{"formula": "SrTaNb2O6", "sg": "#38", "xc": "LDA", "lattice parameter a [angstrom]": 2.896, "unit-cell edge length b [angstrom]": 11.64, "c lattice constant [angstrom]": 7.294, "density [g cm⁻³]": 7.435, "average distance from each atom to its closest neighbor [angstrom]": 2.029, "shortest center-to-vertex distance in the Nb coordination polyhedron [angstrom]": 1.916}
{"formula": "Mn5FeSn2", "sg": "#38", "xc": "PBEsol", "lattice parameter a [angstrom]": 4.220, "unit-cell edge length b [angstrom]": 5.369, "c lattice constant [angstrom]": 9.288, "density [g cm⁻³]": 8.963, "average distance from each atom to its closest neighbor [angstrom]": 2.482, "shortest center-to-vertex distance in the Sn coordination polyhedron [angstrom]": 2.684}
{"formula": "TaNbV2N4", "sg": "Pmm2", "case": "+1% biaxial strain in the (001) plane", "xc": "PBEsol", "lattice parameter a [angstrom]": 2.876, "unit-cell edge length b [angstrom]": 5.553, "c lattice constant [angstrom]": 4.873, "density [g cm⁻³]": 9.211, "average distance from each atom to its closest neighbor [angstrom]": 2.130, "shortest center-to-vertex distance in the N coordination polyhedron [angstrom]": 2.122}
{"formula": "tausonite (SrTiO3)", "case": "uniaxial strain ∥ [111]: -2.4%", "xc": "PBEsol", "lattice parameter a [angstrom]": 3.881, "density [g cm⁻³]": 5.216, "average distance from each atom to its closest neighbor [angstrom]": 2.096, "shortest center-to-vertex distance in the Ti coordination polyhedron [angstrom]": 1.940, "longest Ti–X distance (X = first-shell neighbor) [angstrom]": 1.940, "average transverse strain [%]": 0.608, "measured": "unstrained SrTiO3 (Pm-3m): a = 3.905 Å, density = 5.13 g/cm³ (synthetic)"}
{"formula": "HfWO5", "sg": "Pm", "case": "+2.25% uniaxial strain along [100]", "xc": "PBE", "lattice parameter a [angstrom]": 4.002, "unit-cell edge length b [angstrom]": 3.819, "c lattice constant [angstrom]": 6.595, "density [g cm⁻³]": 7.398, "average distance from each atom to its closest neighbor [angstrom]": 1.902, "shortest center-to-vertex distance in the Hf coordination polyhedron [angstrom]": 1.970}
{"formula": "CaMgZn4As4", "sg": "#10", "case": "-1.2% equibiaxial strain in (001)", "xc": "PBEsol", "lattice parameter a [angstrom]": 6.717, "unit-cell edge length b [angstrom]": 4.036, "c lattice constant [angstrom]": 7.095, "density [g cm⁻³]": 5.401, "average distance from each atom to its closest neighbor [angstrom]": 2.558, "shortest center-to-vertex distance in the Zn coordination polyhedron [angstrom]": 2.467}
{"formula": "Bi2TiAlO6", "sg": "#123", "xc": "PBE", "lattice parameter a [angstrom]": 3.895, "c lattice constant [angstrom]": 7.768, "density [g cm⁻³]": 8.296, "average distance from each atom to its closest neighbor [angstrom]": 2.074}
{"formula": "BaLaCo2O6", "sg": "#123", "case": "-1% equibiaxial strain in (001)", "xc": "PBEsol", "lattice parameter a [angstrom]": 3.811, "c lattice constant [angstrom]": 7.661, "density [g cm⁻³]": 7.313, "average distance from each atom to its closest neighbor [angstrom]": 2.059, "shortest center-to-vertex distance in the Ba coordination polyhedron [angstrom]": 2.695, "longest Ba–X distance (X = first-shell neighbor) [angstrom]": 2.803, "measured": "unstrained BaLaCo2O6 (P4/mmm): a = 3.9, c = 7.716 Å (X-ray powder diffraction)"}
{"formula": "Al5InAs3P3", "sg": "P1", "xc": "PBEsol", "lattice parameter a [angstrom]": 6.897, "unit-cell edge length b [angstrom]": 6.902, "c lattice constant [angstrom]": 6.907, "density [g cm⁻³]": 3.507, "average distance from each atom to its closest neighbor [angstrom]": 2.404, "shortest center-to-vertex distance in the In coordination polyhedron [angstrom]": 2.530}
{"formula": "Hf2Cr3Ru", "sg": "#194", "xc": "PBE", "lattice parameter a [angstrom]": 4.968, "c lattice constant [angstrom]": 8.521}
{"formula": "Mo2STe3", "sg": "#156", "case": "+2% equibiaxial strain in (0001)", "xc": "rev-vdW-DF2", "lattice parameter a [angstrom]": 3.507, "c lattice constant [angstrom]": 13.45, "density [g cm⁻³]": 7.036, "average distance from each atom to its closest neighbor [angstrom]": 2.645, "shortest center-to-vertex distance in the Mo coordination polyhedron [angstrom]": 2.473, "longest Mo–X distance (X = first-shell neighbor) [angstrom]": 2.746}
{"formula": "Mg2TiGeO6", "sg": "#146", "xc": "LDA", "lattice parameter a [angstrom]": 4.973, "c lattice constant [angstrom]": 13.61, "density [g cm⁻³]": 4.531, "average distance from each atom to its closest neighbor [angstrom]": 1.889}
{"formula": "Ge2Al2Te5", "sg": "#164", "case": "4 GPa", "xc": "rev-vdW-DF2", "lattice parameter a [angstrom]": 4.015, "c lattice constant [angstrom]": 16.15, "density [g cm⁻³]": 6.166, "average distance from each atom to its closest neighbor [angstrom]": 2.810, "shortest center-to-vertex distance in the Al coordination polyhedron [angstrom]": 2.695, "longest Al–X distance (X = first-shell neighbor) [angstrom]": 2.925}
{"formula": "FeCuHgAl", "sg": "#99", "case": "8 GPa", "xc": "PBE", "lattice parameter a [angstrom]": 2.908, "c lattice constant [angstrom]": 6.590, "density [g cm⁻³]": 10.34, "average distance from each atom to its closest neighbor [angstrom]": 2.572, "average Hg-site bond length (12 nearest neighbors) [angstrom]": 2.818}
{"formula": "MgCoO2", "sg": "Cm", "case": "-1% biaxial strain in the (100) plane", "xc": "PBE", "lattice parameter a [angstrom]": 5.716, "unit-cell edge length b [angstrom]": 3.242, "c lattice constant [angstrom]": 5.103, "density [g cm⁻³]": 4.048, "average distance from each atom to its closest neighbor [angstrom]": 1.954, "shortest center-to-vertex distance in the Co coordination polyhedron [angstrom]": 1.950}
{"formula": "WMoO6", "sg": "#4", "case": "uniaxial strain ∥ [010]: -2.25%", "xc": "PBEsol", "lattice parameter a [angstrom]": 3.914, "unit-cell edge length b [angstrom]": 7.315, "c lattice constant [angstrom]": 7.574, "density [g cm⁻³]": 5.755, "average distance from each atom to its closest neighbor [angstrom]": 1.771, "shortest center-to-vertex distance in the W coordination polyhedron [angstrom]": 1.764}
{"formula": "Ge2SbAsTe5", "sg": "#156", "case": "uniaxial strain ∥ [1-100]: -2.4%", "xc": "rev-vdW-DF2", "lattice parameter a [angstrom]": 4.142, "c lattice constant [angstrom]": 17.05, "density [g cm⁻³]": 6.333, "average distance from each atom to its closest neighbor [angstrom]": 2.922, "shortest center-to-vertex distance in the Sb coordination polyhedron [angstrom]": 2.996, "longest Sb–X distance (X = first-shell neighbor) [angstrom]": 3.180}
{"formula": "SrCaCu2O4", "sg": "#139", "case": "-1% equibiaxial strain in (001)", "xc": "PBE", "lattice parameter a [angstrom]": 5.484, "c lattice constant [angstrom]": 6.725, "density [g cm⁻³]": 5.236, "average distance from each atom to its closest neighbor [angstrom]": 2.096, "shortest center-to-vertex distance in the O coordination polyhedron [angstrom]": 1.939, "longest O–X distance (X = first-shell neighbor) [angstrom]": 1.939}
{"formula": "LuYAl2O6", "sg": "#123", "xc": "PBE", "lattice parameter a [angstrom]": 5.217, "c lattice constant [angstrom]": 3.688, "density [g cm⁻³]": 6.845, "average distance from each atom to its closest neighbor [angstrom]": 1.996}
{"formula": "BaPdF4", "sg": "#140", "case": "-0.75% equibiaxial strain in (110)", "xc": "PBE", "lattice parameter a [angstrom]": 6.281, "c lattice constant [angstrom]": 10.93, "density [g cm⁻³]": 4.925, "average distance from each atom to its closest neighbor [angstrom]": 2.115, "shortest center-to-vertex distance in the Pd coordination polyhedron [angstrom]": 1.997, "longest Pd–X distance (X = first-shell neighbor) [angstrom]": 1.999, "measured": "unstrained BaPdF4 (KBrF4 type, I4/mcm): a = 6.12, c = 10.981 Å, density = 5.17 g/cm³ (pycnometry)"}
{"formula": "Pb2FeNbO6", "sg": "#123", "xc": "PBE", "lattice parameter a [angstrom]": 3.988, "c lattice constant [angstrom]": 8.203, "density [g cm⁻³]": 8.391, "average distance from each atom to its closest neighbor [angstrom]": 2.131, "shortest center-to-vertex distance in the Pb coordination polyhedron [angstrom]": 2.682, "longest Pb–X distance (X = first-shell neighbor) [angstrom]": 3.049, "measured": "PbNb0.5Fe0.5O3 (alloy, rhombohedral perovskite, R3m): density = 8.47 g/cm³ (ceramic, 298 K, X-ray density, X-ray diffraction)"}
{"formula": "Sn3Ge3N8", "sg": "P-6", "case": "-1% biaxial strain in the (0001) plane", "xc": "PBEsol", "lattice parameter a [angstrom]": 8.329, "c lattice constant [angstrom]": 3.251, "density [g cm⁻³]": 5.832, "average distance from each atom to its closest neighbor [angstrom]": 1.893, "shortest center-to-vertex distance in the N coordination polyhedron [angstrom]": 1.830, "longest N–X distance (X = first-shell neighbor) [angstrom]": 2.096}
{"formula": "TiV2NbO8", "sg": "#6", "case": "uniaxial strain ∥ [001]: -1.5%", "xc": "PBEsol", "lattice parameter a [angstrom]": 5.904, "unit-cell edge length b [angstrom]": 3.854, "c lattice constant [angstrom]": 8.628, "density [g cm⁻³]": 3.135, "average distance from each atom to its closest neighbor [angstrom]": 1.841, "shortest center-to-vertex distance in the Nb coordination polyhedron [angstrom]": 1.840}
{"formula": "TaWMoC3", "sg": "#156", "xc": "PBE", "lattice parameter a [angstrom]": 3.116, "c lattice constant [angstrom]": 7.653, "density [g cm⁻³]": 12.82, "average distance from each atom to its closest neighbor [angstrom]": 2.192}